DFT results

| formula | space group | system | method | remark | result | experimental value |
|---|---|---|---|---|---|---|
| monoclinic Y₆AlGaSe₄ | C2/m | (001)-plane biaxial strain: +1.5%, cell clamped out of plane | DFT (LDA) | - | N(E) within ~0.4 eV of EF 0.308 states/eV per atom | - |
| tetragonal CsRbLi₂Se₂ | P4mm | - | DFT (r2SCAN) | - | cell volume per atom 28.0 Å³/atom | - |
| hexagonal Zn₃SeTe₂ | P6₃mc | - | SOGGA | - | min. optical phonon freq. at Γ (imag. as negative) 18.02 cm-1 | - |
| tetragonal Lu₂PdAg | P4/mmm | ε_[110] = +0.5%, uniaxial | hybrid DFT (HSE06) | - | calculated E_gap 0.00 eV | - |
| orthorhombic Zr₄RhCu | Cmmm | - | OFR2 | doubtful: it includes the strain energy of another functional's geometry | formation energy -0.35 eV atom⁻¹ | - |
| C54 TiSi2 | Fddd | -1% biaxial strain in the (010) plane | DFT (r2SCAN) | - | longest Ti bond length in the first coordination shell 2.779 angstrom; out-of-plane strain normal to (010) 0.133 % | - |
| rhombohedral GaAl₄As₃Sb₂ | R3m | - | DFT (r2SCAN) | - | cell volume per atom 25.3 Å³/atom | - |
| orthorhombic Ba₄SbCl₅ | Immm | - | r2SCAN+D3(BJ)-ATM | - | calculated E_gap 1.55 eV | - |
| Sr4Mn4SnGe3 | I4mm | - | hybrid DFT (HSE06) | not the ground state; doubtful | formation energy -0.49 eV atom⁻¹ | - |
| hexagonal beryllia | P6₃/m | pressure: 3 GPa | Tersoff (force field) | - | cell volume per atom 9.2 Å³/atom | BeO (P63mc) at ambient pressure: volume = 6.90 Å³/atom (diffraction) |
| rhombohedral BaPd₂Ga | R-3m | - | DFT (r2SCAN) | - | ρ0 × λ (∥ c) 50.51 10⁻¹⁶ Ω m² | - |
| rhombohedral Ba₂Au | R-3m | - | LDA (VWN) | - | N(E) within ~0.2 eV of EF 0.868 states/eV per atom; mean magnitude of the group velocity on the Fermi surface 4.054 10⁵ m/s | - |
| hexagonal CsKPdSi₂ | P-6m2 | - | DFT (r2SCAN) | - | min. optical phonon freq. at Γ (imag. as negative) 26.54 cm-1 | - |
| tetragonal La₂Co₂GeSi | P4mm | - | MACE-MPA-0 (machine-learned potential) | - | elastic constant C44 22.56 GPa; VRH Poisson's ratio 0.239; polycrystalline longitudinal elastic wave velocity vl 3.729 km/s; polycrystalline transverse sound velocity 2.185 km/s; Debye temperature from elastic constants 264.3 K | - |
| hexagonal RbAgS | P6₃/mmc | - | GAM | - | elastic constant C13 11.47 GPa; elastic constant C33 35.65 GPa; elastic constant C44 12.22 GPa; VRH Poisson's ratio 0.255; polycrystalline longitudinal elastic wave velocity vl 3.347 km/s; polycrystalline transverse sound velocity 1.920 km/s | - |
| orthorhombic MoNi | Pmma | strained +6.75% in shear between [001] and [100] | hybrid DFT (HSE06) | - | calculated E_gap 0.00 eV | - |
| orthorhombic Fr₂NaGaCl₃F₃ | Fmm2 | - | r2SCANh | doubtful: it includes the strain energy of another functional's geometry | energy relative to the composition-weighted average of Fr₂NaGaF₆ and Fr₂NaGaCl₆ in their Fm-3m forms 58.82 meV atom⁻¹ | - |
| hexagonal Lu₄SnN₂S | P-6m2 | - | DFT (r2SCAN) | - | ab-plane electron-phonon resistivity at 300 K 19.45 uOhm cm; phonon-limited resistivity along the c axis at 300 K 294.8 uOhm cm; λep 0.313; electron mean free path at 300 K 7.607 nm | - |
| δ′-niobium mononitride | P6₃/mmc | biaxially strained by -0.5% in the (11-20) plane | DFT (LDA) | - | cell volume per atom 10.1 Å³/atom | unstrained NbN (P63/mmc): volume = 10.55 Å³/atom (diffraction) |
| hexagonal ordered Si₀.₅Sn₀.₅ | P6₃mc | biaxially strained by -1% in the (0001) plane | DFT (PBEsol) | without LO-TO splitting | highest-frequency Γ mode without LO–TO splitting 351 cm-1 | - |
| In | R-3m | - | DFT (r2SCAN) | - | N(E) within ~0.2 eV of EF 0.504 states/eV per atom; direction-averaged Drude plasma frequency 9.923 eV; in-plane Drude plasma frequency 9.686 eV; ħω_p,c 10.38 eV; ρ0λ averaged over transport directions 7.611 10⁻¹⁶ Ω m²; in-plane ρ0 × λ (⊥ c) 7.918 10⁻¹⁶ Ω m² | In (I4/mmm): plasma energy = 10.9 eV (unrestricted Drude plus two-Lorentz fit) |
| monoclinic PtAlF₆ | C2/m | - | hybrid DFT (HSE06) | doubtful: it includes the strain energy of another functional's geometry | formation energy -2.27 eV atom⁻¹ | - |
| tetragonal Sr₂MgCrO₆ | I4/m | - | hybrid DFT (HSE06) | doubtful | cell volume per atom 11.4 Å³/atom | - |
| trigonal KNaCu₂Se₂ | P-3m1 | biaxially strained by -3% in the (0001) plane | DFT (PBEsol) | without LO-TO splitting | highest-frequency Γ mode without LO–TO splitting 256 cm-1 | - |
| trigonal In₄Al₂P₃Sb₃ | P3m1 | ε_[11-20] = -0.8%, uniaxial | DFT (r2SCAN) | - | calculated E_gap 0.00 eV | - |
| CdTiSeO6 | P312 | - | DFT (r2SCAN) | - | cell volume per atom 11.5 Å³/atom | - |
| monoclinic ordered ReS₁.₂₅Se₀.₇₅ | Cm | - | r2SCAN+D3(BJ) | - | crystallographic density Dx 8.393 g/cc; mean NN distance 2.409 angstrom; unit-cell edge length a 26.16 angstrom; b-axis lattice constant 3.066 angstrom; lattice parameter c 5.775 angstrom; β angle of the conventional unit cell 102.7 ° | - |
| trigonal ScInGaN₃ | P3m1 | - | DFT (LDA) | - | harmonic mean of the directional hole effective masses 0.651 mₑ | - |
| trigonal MgCd₂S₂Te | P3m1 | biaxially strained by +1.5% in the (0001) plane | hybrid DFT (HSE06) | - | calculated lowest direct band-gap energy E_dir 1.101 eV; E_strained − E_unstrained 3.415 meV atom⁻¹; avg. in-plane stress (+ = tension) 1.298 GPa | - |
| hexagonal ReIn | P6/mmm | same cell size and shape as MnIn | SCAN+rVV10 | - | N(E) within ~0.2 eV of EF 0.393 states/eV per atom | - |
| orthorhombic ordered Ta₀.₅Nb₀.₅ | Cmme | - | HSEsol | - | calculated E_gap 0.00 eV | - |
| tetragonal InSb₂O₄Br | P4/mmm | - | r2SCAN+D4 | - | cell volume per atom 15.6 Å³/atom | - |